When CsCNS (space group Pnma, No. 62) (+1.2% [010]/[001] shear strain) is calculated with PET-OMAD-S+D3(BJ) (machine-learned potential), the strain energy is 0.007 meV/atom and the shear stress component is 0.011 GPa.
We ran r2SCAN+rVV10 on VScBr<sub>6</sub> (space group P-31m, No. 162) (+2% [1-100] uniaxial strain) and found that its magnetization M is 0.25 μ_B/atom.
When raspite-type lead tungstate (+0.5% [100] uniaxial strain) is calculated with PET-OMat-S (machine-learned potential), the mean atomic volume is 16.0 Å^3/atom. When unstrained PbWO4 (P21/c) is measured, the volume is 14.89 Å³/atom (diffraction).
When Zr<sub>2</sub>CN (space group R-3m, No. 166) is calculated with PBEsol, the density of states N(E) averaged over approximately E<sub>F</sub> ± 0.2 eV is 0.266 states/eV per atom.
When MgHgS<sub>2</sub> (space group P3m1, No. 156) (+1% [0001] uniaxial strain) is calculated with PBE, the lowest optical phonon frequency at Γ (imaginary shown as negative) is 48.77 1/cm.
We ran PBE on Ga<sub>3</sub>InO<sub>6</sub> (space group R-3, No. 148) (R-3 atomic arrangement with 12% mixed pairs) and found that its mean atomic volume is 10.8 Å^3/atom.
We ran r2SCAN on Ni<sub>2</sub>PtPdSi<sub>4</sub> (space group Pm, No. 6) (+1.5% [010] uniaxial strain) and found that its density of states N(E) averaged over approximately E<sub>F</sub> ± 0.2 eV is 0.240 states/eV per atom, its strain energy is 1.012 meV/atom and its uniaxial stress (+ tensile, − compressive) is 1.794 GPa.
When VTaO<sub>4</sub> (space group Pmmm, No. 47) is calculated with r2SCAN, the magnetization M is 0.31 μ_B/atom.
We ran PBE on Ru<sub>2</sub>Pb<sub>2</sub>N<sub>3</sub>F<sub>3</sub> (space group Fmm2, No. 42) and found that its formation enthalpy is -0.54 eV atom⁻¹.
When RuCo2NiSi8 (space group Cm) is calculated with r2SCAN, the density of states N(E) averaged over approximately E<sub>F</sub> ± 0.4 eV is 0.318 states/eV per atom.
We ran PBEsol+D3(BJ) on HgCd2SeTe2 (space group I-4m2) and found that its formation enthalpy is -0.22 eV atom⁻¹.
We ran GFN1-xTB (tight binding) on Al<sub>2</sub>GaBP<sub>4</sub> (space group Pm, No. 6) and found that its mean atomic volume is 19.2 Å^3/atom.
We ran PBE on MgCo6Ge3Si3 (space group P-6m2) (-2.4% biaxial strain in the (0001) plane) and found that its a-axis length is 4.875 Å, its cell parameter along the c axis is 7.616 Å, its ρ is 7.206 g/cc, its mean nearest-neighbor separation is 2.381 Å, its shortest Ge–neighbor distance in the first coordination shell is 2.407 Å and its longest Ge–neighbour distance in the first coordination sphere is 2.570 Å.
When Ga<sub>2</sub>Sc<sub>3</sub>N<sub>5</sub> (space group I4/mmm, No. 139) is calculated with PET-MAD-S 1.6 (machine-learned potential), the mean atomic volume is 10.7 Å^3/atom.
We ran r2SCAN on Ti2CaBaO6 (space group No. 38) and found that its electron band mass is 0.72 mₑ.
When zinc germanium nitride (ZnGeN<sub>2</sub>) (space group R3m, No. 160) (P = 5 GPa) is calculated with mBJ (remark: doubtful: the gap is so narrow that the bands may be crossed or inverted), the calculated lowest direct bandgap is 0.134 eV. In the lab, ZnGeN2 (Pna21) at ambient pressure shows a band gap of 3.2 eV.